DFT results

Compound & Symmetry & Case & Method & Result & measured \\
\hline
orthorhombic MnNiLaGe2 & F222, #22 & - & DFT-PBEsol & computed bandgap energy 0.00 eV & - \\
Zn4Se3SF4 & P1 & - & DFT-r2SCAN & computed bandgap energy 1.84 eV & - \\
Pb3ZnS3Te & Pm & - & DFT-PBEsol & volume per atom 31.1 Å3/atom & - \\
cubic Sr4S3Se & Pm-3m, #221 & - & DFT-HSE06 & computed bandgap energy 3.34 eV & - \\
trigonal AlBaAs2O8 & P-3m1, #164 & in the unit cell of BaAlP2O8 & r2SCAN+D4 & near-Fermi-level density of states (DOS, window half-width ≈ 0.4 eV) 0.520 states/eV per atom & - \\
MgMoO4 & C2/c & - & DFT-r2SCAN & formation energy -2.41 eV atom⁻¹ & MgMoO4 (C2/m): formation enthalpy = -2.419 eV/atom (298 K, Kubaschewski's thermochemical tables) \\
orthorhombic BaCaSiBi & Pmmm, #47 & - & DFT-PBEsol & formation energy -0.42 eV atom⁻¹ & - \\
tetragonal In4AuAg & P4/mmm, #123 & in the unit cell of NiAuIn4 & DFT-PBEsol & near-Fermi-level density of states (DOS, window half-width ≈ 0.2 eV) 0.309 states/eV per atom; Drude ħω_p (rms average over x, y and z) 7.861 eV; in-plane Drude plasma frequency 7.823 eV; Drude plasma frequency for light polarized along c 7.935 eV; orientation-averaged ρλ product 10.42 10⁻¹⁶ Ω m²; (ρλ)_ab 10.67 10⁻¹⁶ Ω m² & - \\